Simulation summary

Ti₅Ru (Cmmm, no. 65) / PBEsol / cell volume per atom 15.8 A^3/atom
Ba3CdO4 (Cmmm) / MACE-MPA-0 (machine-learned potential) / cell volume per atom 20.2 A^3/atom
Zr₂Co₃Al (R-3m, no. 166) / HSE06 / cell volume per atom 14.1 A^3/atom
Pt, +0.75% biaxial strain in the (111) plane / r²SCAN / cell volume per atom 15.4 A^3/atom; vs experimental value: unstrained Pt (Fm-3m): volume 15.09 Å³/atom (diffraction)